First-principles data

Measurements on W2La2O9 (P-1) find a volume of 13.37 Å³/atom (293 K, diffraction). At the HSE06 level, alpha-W₂La₂O₉ shows a volume of 13.6 Å³ per atom.